First-principles data

DFT (r2SCAN) gives Zn2Pt2HfO8 (space group Pnnm) an elastic shear modulus of 60 GPa and an E-modulus of 163 GPa.
DFT (r2SCAN) predicts that chalcopyrite CuAlS2 has a V/N of 18 A^3/atom. In experiments on it, the volume is 18.38 Å³/atom (diffraction).
DFT (r2SCAN) gives r-BN (space group R3m) (temperature: 300, carriers: holes, doping: 19) an effective polar phonon energy of 138 meV and a P-wave modulus M as provided to AMSET of 255 GPa.
DFT (r2SCAN) predicts that Ti3B4C (space group R-3m) has an elastic shear modulus of 248 GPa and an E-modulus of 563 GPa.